Calculated properties

## rock-salt rubidium hydride
PBEsol+D3(BJ) results
compression modulus: 14 GPa
experimental value: bulk modulus = 10 GPa (powder, high-pressure X-ray diffraction)